Calculated properties

With r2SCAN meta-GGA, we obtain for monoclinic ZnCdSn₃O₈ (Cm) (+1% uniaxial strain along [010]) a strain energy of 0.967 meV/atom and a stress along the uniaxial loading direction (positive for tension) of 2.373 GPa.
With MACE-MPA-0 (machine-learned potential), we obtain for trigonal Ni₂In₃ (P3̄m1) (-1.6% uniaxial strain along [11-20]) a volume per atom of 18.1 A^3/atom. Measurements on unstrained Ni2In3 (P-3m1) find a volume of 17.65 Å³/atom (diffraction).
With r2SCAN meta-GGA, we obtain for cubic PtRhSi (F4̄3m) a volume per atom of 14.8 A^3/atom.
With AM05, we obtain for trigonal MgGeN₂ (P3m1) (-1% uniaxial strain along [0001]) a volume per atom of 11.9 A^3/atom.
With DFT-LDA, we obtain for Mg6CdO7 (I4/mmm) (remark: doubtful: it includes the strain energy of another functional's geometry) an E_form of -2.84 eV atom⁻¹.
With HSE06 hybrid DFT, we obtain for rhombohedral Sr₃Ca₃PbS₈ (R3̄m) a calculated lowest direct band-gap energy E_dir of 1.142 eV.
With TM, we obtain for B4P2AsSb (P-4m2) (-1.5% uniaxial strain along [001]) a strain energy of 2.377 meV/atom and a stress along the uniaxial loading direction (positive for tension) of -3.710 GPa.
With HSE06 hybrid DFT, we obtain for orthorhombic CaSn₃Se₄ (Cmmm) a volume per atom of 27.3 A^3/atom.